crystal; symmetry; case; theory; remark; result; experiment
Sb3GaSe2S2Te2; -; isolated sheet; HSE06; -; theoretical energy band gap 0.7 eV; -
monoclinic ZrSnS2Se2; Pm; isolated sheet, number of layers: 2; MACE-MPA-0+D3(BJ) (machine-learned potential); -; cleavage energy 0.4 J m-2; -
AuCuSb2; P-3m1; (10-10) surface, 11.1 Å film; PBEsol; -; surface energy 0.5 J m-2; -
InGaSb2; Cm; Se substituting for Sb (next to 1 Ga and 3 In), under +2% of biaxial strain in the (11-20) plane ({110} on the underlying cubic axes), 1 in 18; PBEsol; -; density of states within about 0.4 eV of the Fermi energy 0.116 states/eV per atom; -
2H-carborundum; -; N_C, site fraction 1/18; LDA; doubtful: it includes the strain energy of another functional's geometry; ΔE_sub -0.6 eV; -
GeI2 (germanium(II) iodide); -; isolated sheet; PBE; -; conduction band minimum below the vacuum level 3.6 eV; -
trigonal CaZn2Sb2; P-3m1; In_Zn, site fraction 1/12; r2SCAN; -; "lattice constant a 4.496 angstrom; length of lattice vector c 7.418 angstrom; average nearest-neighbor distance at the 4-coordinate dopant site 2.861 angstrom; atomic volume change ΔΩ/Ω0 1.891 %"; -
trigonal CaGaGeH; P3m1; H_i (q = 0), supercell size: 36 atoms, reference: pure elements; PET-OMAD-S+D3(BJ) (machine-learned potential); -; energy of formation 0.5 eV; -
tetragonal Bi2O2Se (bismuth oxyselenide); I4/mmm; Cu_i (q = 0), supercell size: 25 atoms, reference: pure elements; r2SCAN; doubtful: it includes the strain energy of another functional's geometry; energy of formation 1.6 eV; -
monoclinic WMoO4; Cm; isolated sheet, number of layers: 3; HSE06; -; conduction band minimum below the vacuum level 5.4 eV; -
monoclinic HfSn2Se6; C2/m; isolated sheet, 1-layer-thick film; PBE+D3(BJ); -; conduction band minimum below the vacuum level 5.5 eV; -
CaF2; Fm-3m; -; PBEsol; -; cell volume per atom 13 Å³ per atom; volume = 13.59 Å³/atom (298 K, diffraction)